{"compound": "CsLi₂BiBr₆", "space_group": "R-3, No. 148", "system": "palladium replacing lithium (Pd_Li), 1 in every 6 substituted", "method": "PET-OMat-S (machine-learned potential)", "substitution energy [eV]": 3.47}
{"compound": "BaCu₂Se₂", "space_group": "P-3m1, No. 164", "system": "(11-20) facet, 8.3 Å thick", "method": "HSE06", "calculated E_gap [eV]": 1.88, "expt.": "bulk BaCu2Se2 (Pnma): band gap = 1.8 eV (powder, 295 K, diffuse reflectance)"}
{"compound": "In₂TeMoO₈", "space_group": "Cmmm, No. 65", "system": "(0 1 0) facet, 6.9 Å thick", "method": "mBEEF", "ionization potential [eV]": 5.98}
{"compound": "Ca₂AuBi", "space_group": "Fm-3m, No. 225", "system": "(1 1 0) facet, 10.6 Å thick", "method": "HSE06", "ionization potential [eV]": 3.35}
{"compound": "B19 WIr", "space_group": "Pmma, No. 51", "method": "PBEsol", "mean density of states in a window of roughly ±0.2 eV centred on EF [states/eV per atom]": 0.608, "⟨vF⟩ [10⁵ m/s]": 5.886}
{"compound": "NbNiAl₂", "space_group": "P4/mmm, No. 123", "system": "cadmium replacing aluminum (Cd_Al), 1 in every 16 substituted", "method": "LDA", "remark": "doubtful: it includes the strain energy of another functional's geometry", "substitution energy [eV]": 1.32}
{"compound": "Sr₆HfO₈", "space_group": "Fm-3m, No. 225", "system": "bromine replacing oxygen (Br_O) (6-fold site), 12.5% Br substitution", "method": "DD-r2SCANH", "calculated largest spacing between adjacent energy levels near the Fermi level [eV]": 2.418, "calculated E_gap (HOMO-LUMO) [eV]": 1.576, "M_tot per cell [μB]": 1, "largest on-site spin moment [μB]": 0.021}
{"compound": "NbRu₂Ni", "space_group": "P4/mmm, No. 123", "system": "hafnium replacing niobium (Hf_Nb), 1 in every 8 substituted", "method": "r2SCAN", "a [Å]": 3.837, "lattice parameter c [Å]": 3.739, "average nearest-neighbor distance at the 12-coordinate dopant site [Å]": 2.722, "relative change in mean atomic volume [%]": 0.543}
{"compound": "RhPt₈Al₂", "space_group": "C2/m, No. 12", "system": "(1 0 0) facet, 13.3 Å thick", "method": "PBEsol", "calculated E_gap [eV]": 0.00}
{"compound": "Ta₅Mo₄Co", "system": "thin film exposing the (110) face, thickness of about 9 Å, with substitution of the outermost Co by Ni", "method": "HSE06", "calculated E_gap [eV]": 0.00}
{"compound": "Zn25Fe2Se27", "space_group": "I-4m2", "system": "middle pair", "method": "r2SCAN", "remark": "doubtful: the cells may differ in a second way, such as a distortion that only some of them made, so their differences needn't come from the stated change", "defect–defect interaction energy (negative if attractive) [eV]": -0.354}
{"compound": "PdCuGaO₄", "space_group": "Imma, No. 74", "system": "neutral copper-on-palladium antisite (Cu_Pd), simulation box of 28 atoms", "method": "MS-B86bl", "M_tot per cell [μB]": 3, "largest on-site spin moment [μB]": 0.787}
{"compound": "ordered Mg₀.₂Zn₀.₈O", "space_group": "Immm, No. 71", "system": "(0 1 0) facet, 6.4 Å thick", "method": "HSE06", "CBM depth below vacuum [eV]": 3.03, "expt.": "Mg0.2Zn0.8O (P63mc): electron affinity = 3.7 eV (film, UPS and UV-vis Tauc gap)"}
{"compound": "WC-type NbN", "space_group": "P-6m2", "method": "HISS", "mean density of states in a window of roughly ±0.4 eV centred on EF [states/eV per atom]": 0.032}
{"compound": "AlB2-type zirconium diboride", "space_group": "P6/mmm, No. 191", "system": "aluminum replacing zirconium (Al_Zr), 1 in every 8 substituted", "method": "PBEsol", "substitution energy [eV]": 3.70}
{"compound": "Mn₃Ni", "space_group": "P6₃/mmc, No. 194", "system": "(10-10) facet, 4.3 Å thick", "method": "r2SCAN", "electron work function [eV]": 4.94}
{"compound": "LaIrGa3", "space_group": "Fmm2", "method": "r2SCAN", "a [Å]": 6.163, "cell parameter along the b axis [Å]": 6.154, "lattice parameter c [Å]": 10.49, "crystal density [g cm⁻³]": 9.015, "mean nearest-neighbour (NN) spacing [Å]": 2.617, "average nearest-neighbor distance around La (CN = 16) [Å]": 3.363}
{"compound": "Ba₂SiSe₄", "space_group": "Ama2, No. 40", "system": "boron replacing silicon (B_Si), 1 in every 4 substituted", "method": "HSE06", "calculated largest spacing between adjacent energy levels near the Fermi level [eV]": 2.568, "calculated E_gap (HOMO-LUMO) [eV]": 0.465, "M_tot per cell [μB]": 1, "largest on-site spin moment [μB]": 0.222}
{"compound": "TaNi", "space_group": "P4/nmm, No. 129", "system": "(0 0 1) facet, 11.5 Å thick", "method": "HISS+SOC", "mean density of states in a window of roughly ±0.2 eV centred on EF [states/eV per atom]": 0.480}
{"compound": "VMo₈", "space_group": "I4/mmm, No. 139", "method": "r2SCAN", "mean density of states in a window of roughly ±0.2 eV centred on EF [states/eV per atom]": 0.518}
{"compound": "ScTa₅Nb₃", "space_group": "Imm2, No. 44", "method": "r2SCAN-L", "mean density of states in a window of roughly ±0.4 eV centred on EF [states/eV per atom]": 1.377}
{"compound": "SnPt₂STe₂Se₃", "space_group": "Cm, No. 8", "method": "PET-MAD-S 1.6 (machine-learned potential)", "remark": "doubtful: it includes the strain energy of another functional's geometry", "formation energy from the elements [eV atom⁻¹]": -0.40}
{"compound": "corundum-type indium sulfide", "system": "rhenium replacing indium (Re_In), 1 in every 12 substituted", "method": "r2SCAN", "a [Å]": 6.581, "lattice parameter c [Å]": 17.54, "average nearest-neighbor distance at the 6-coordinate dopant site [Å]": 2.409, "relative change in mean atomic volume [%]": -1.670}
{"compound": "yttrium(III) selenide (Y₂Se₃)", "space_group": "C2/c, No. 15", "system": "(0 1 0) facet, 12.0 Å thick", "method": "HSE06", "calculated minimum direct band gap [eV]": 2.797}
{"compound": "V₃Mn₂Al₂", "space_group": "R-3m, No. 166", "system": "neutral aluminum vacancy defect (Va_Al), 28-site supercell, all Δμ = 0 relative to the elemental phases", "method": "r2SCAN+rVV10", "remark": "doubtful: the cells may be in different spin or electronic states, so their differences needn't come from the stated change", "defect formation energy [eV]": 3.03}
{"compound": "wolframite-type nickel molybdate", "space_group": "P2/c, No. 13", "system": "lutetium replacing molybdenum (Lu_Mo), 1 in every 8 substituted", "method": "PBEsol", "remark": "not the ground state; doubtful: it includes the strain energy of another functional's geometry", "substitution energy [eV]": -0.73}
{"compound": "Pt2Au", "space_group": "P-3m1", "method": "rVV10+SOC", "mean density of states in a window of roughly ±0.2 eV centred on EF [states/eV per atom]": 1.139, "⟨vF⟩ [10⁵ m/s]": 3.662}
{"compound": "cupric oxide (CuO)", "space_group": "P4₂/mmc, No. 131", "system": "phosphorus replacing oxygen (P_O), 25% P substitution", "method": "WC", "mean density of states in a window of roughly ±0.4 eV centred on EF [states/eV per atom]": 0.321}
{"compound": "AlSb", "space_group": "F-43m", "system": "Au substituting for Al, 1 in 27", "method": "AM05", "remark": "doubtful: the moment doesn't fit the electron count, so bands are partly filled on this k-mesh", "M_tot per cell [μB]": 0.748, "largest on-site spin moment [μB]": 0.082}
{"compound": "L12 Fe₃Ga", "system": "zirconium replacing gallium (Zr_Ga), 1 in every 8 substituted", "method": "BEEF-vdW", "mean density of states in a window of roughly ±0.4 eV centred on EF [states/eV per atom]": 0.681, "spin polarisation near the Fermi level [%]": -54.77, "M_tot per cell [μB]": 54.67, "largest on-site spin moment [μB]": 2.369}
{"compound": "SiN₂", "space_group": "Pa-3, No. 205", "system": "tin replacing silicon (Sn_Si), 1 in every 16 substituted", "method": "DSH", "calculated largest spacing between adjacent energy levels near the Fermi level [eV]": 6.979, "calculated E_gap (HOMO-LUMO) [eV]": 6.979}
{"compound": "HfZr₂Ta₃N₆", "space_group": "P3m1, No. 156", "system": "ruthenium replacing tantalum (Ru_Ta) (site 1 of 3), 1 in every 12 substituted", "method": "r2SCAN", "remark": "doubtful: the result may have an error that comes from the set-up or the analysis", "average nearest-neighbor distance at the 6-coordinate dopant site [Å]": 2.299}